Computed values

dimanganese nitride (Pbcn, No. 60), spin-restricted by DFT (PBEsol) -> V/N 8.8 Å^3/atom
MoO6V2 (P-31m, No. 162) by PBEsol+U -> V/N 10.1 Å^3/atom
Sc5Ag4Sn (P4/mmm) by DFT (PBEsol) -> V/N 19.9 Å^3/atom
ordered In0.1Ga0.1Al0.8As0.4Sb0.6 (Pm, No. 6) by DFT (PBEsol) -> V/N 27.1 Å^3/atom
CsCuSe (P63/mmc, No. 194) by DFT (PBEsol) -> V/N 27.4 Å^3/atom
iodine (I4/mmm, No. 139) by DFT-LDA (remark: doubtful: it relaxed to a cell whose proportions differ from the given one's by over 8%) -> V/N 33.8 Å^3/atom [measured: I (Cmce): volume = 42.63 Å³/atom (diffraction)]
FeCo4Ni2 (R3m) by SevenNet-0 (machine-learned potential) -> V/N 10.4 Å^3/atom
Gd3Si7 (Cmmm, No. 65) by DFT (r2SCAN) -> V/N 19.3 Å^3/atom
GaLiS4Zn2 (I-42m, No. 121), (100) plane strained biaxially by -2.4% by MACE-MPA-0+D3(BJ) (machine-learned potential) -> V/N 19.2 Å^3/atom
cadmium indium sulfide (R-3m, No. 166) by rev-vdW-DF2 -> V/N 21.9 Å^3/atom [measured: CdIn2S4 (Fd-3m): volume = 22.48 Å³/atom (diffraction)]
C5Si4W (P3m1, No. 156) by rMS-RPBEl -> V/N 11.0 Å^3/atom
silver antimony selenide (P4mm, No. 99) by rev-vdW-DF2 -> V/N 24.4 Å^3/atom